Calculated properties

ZnAlAsS [R3m, No. 160] / HSEsol / energy of formation -0.79 eV/atom
In$_{2}$TiF$_{6}$ [P$\bar{3}$m1, No. 164] / r²SCAN / energy of formation -2.87 eV/atom
CuMgInTe$_{3}$ [I$\bar{4}$2d, No. 122] / r²SCAN / energy of formation -0.58 eV/atom
HfTi2O [Cmmm] / r²SCAN / energy of formation -1.55 eV/atom
Ca$_{4}$HgSe$_{5}$ [R3m, No. 160] / r²SCAN / energy of formation -1.65 eV/atom
AlCrO$_{3}$ [R$\bar{3}$, No. 148] / r²SCAN / energy of formation -2.85 eV/atom
BaYCuS$_{3}$ [Cmcm, No. 63] / r²SCAN / energy of formation -2.00 eV/atom
KNbSI$_{4}$ [C2, No. 5] / HSE06 / energy of formation -0.92 eV/atom
IrWO6 [P21/c] / r²SCAN / energy of formation -1.40 eV/atom
CdGaSbS [R3m] / r²SCAN+rVV10 / energy of formation -0.48 eV/atom
perovskite Mn$_{2}$CrSbO$_{6}$ / r²SCAN+U / energy of formation -2.00 eV/atom
CsLaZnTe$_{3}$ [Cmcm, No. 63] / r²SCAN+rVV10 / energy of formation -1.35 eV/atom
Ca3Pd2Zn9 [Immm] / r²SCAN / energy of formation -0.41 eV/atom
Ta5Se2 [I4/mmm] / rev-vdW-DF2 / energy of formation -0.39 eV/atom
wurtzite MgTe [P63mc] / HSE06+D3 / energy of formation -0.97 eV/atom; vs experiment: formation enthalpy = -208 kJ/mol (wurtzite (B4), 298 K)
MgZn$_{2}$BeO$_{4}$ [Pmn2$_{1}$, No. 31] / r²SCAN / energy of formation -2.25 eV/atom
Mg4CdTe5 [P3m1] / HSEsol / energy of formation -0.92 eV/atom
CaIr$_{2}$GaSi [I4mm, No. 107] / r²SCAN / energy of formation -0.86 eV/atom
ZrS$_{3}$ [P2$_{1}$/m, No. 11] / r²SCAN+D4 / energy of formation -1.44 eV/atom; vs experiment: formation enthalpy = -619.8 kJ/mol (powder, assessed value from Chemical Thermodynamics of Zirconium)
B20 FeGe [P2$_{1}$3, No. 198] / r²SCAN / energy of formation 0.11 eV/atom
Sc2BiSe [P63/mmc] / r²SCAN / energy of formation -1.26 eV/atom
Sc$_{4}$AsS$_{3}$ [I4/mmm, No. 139] / r²SCAN / energy of formation -2.00 eV/atom
Hg$_{3}$SeS$_{2}$ [C2, No. 5] / vdW-DF-cx / energy of formation -0.16 eV/atom
NbV$_{3}$O$_{8}$ [Amm2, No. 38] / HSE06 / energy of formation -2.67 eV/atom
Ge3P4 [P-43m] / r²SCANh / energy of formation 0.03 eV/atom
Cu$_{3}$(AsO$_{4}$)$_{2}$ [P$\bar{1}$, No. 2] / r²SCAN+U / energy of formation -1.18 eV/atom; vs experiment: Cu3(AsO4)2 (P21/c): formation enthalpy = -1522.6 kJ/mol (298 K)
Cs2Li2TiO4 [P-1] / r²SCAN+rVV10 / energy of formation -2.48 eV/atom
CsBr$_{3}$ [Pnma, No. 62] / r²SCAN / energy of formation -1.10 eV/atom; vs experiment: formation enthalpy = -432.6 kJ/mol (298.15 K, National Bureau of Standards evaluation of measurements)
RbRuF$_{6}$ [R$\bar{3}$m, No. 166] / r²SCAN / energy of formation -2.39 eV/atom
MgCdSe$_{2}$ [I$\bar{4}$2d, No. 122] / r²SCAN+rVV10 / energy of formation -1.09 eV/atom
NiGaSn [F$\bar{4}$3m, No. 216] / r²SCAN / energy of formation -0.24 eV/atom
MgHfN2 [I41/amd] / rev-vdW-DF2 / energy of formation -1.61 eV/atom